DFT results

| formula | symmetry | case | method | remark | result | experiment |
|---|---|---|---|---|---|---|
| barium zinc tungstate | Fm-3m | +2.4% isotropic strain within the (110) plane | HSE06 | without LO-TO splitting | highest phonon wavenumber at q = 0 (without LO–TO splitting) 814 cm^-1 | unstrained Ba2ZnWO6 (Fm-3m): highest zone-centre phonon = 822 cm⁻¹ (powder, Raman) |
| Sr2PtGe | Amm2 | - | rev-vdW-DF2 | - | density of electronic states g(E) within roughly 0.2 eV on either side of the Fermi level 0.643 states/eV per atom; average vF 3.680 10⁵ m/s | - |
| BaLa3Pd | Pm-3m | - | PBEsol | - | bulk elastic modulus 35 GPa | - |
| Ir6Zn3Al2Ga | Immm | +1.2% shear strain between [001] and [010] | MS-PBEl | - | density of electronic states g(E) within roughly 0.4 eV on either side of the Fermi level 0.324 states/eV per atom | - |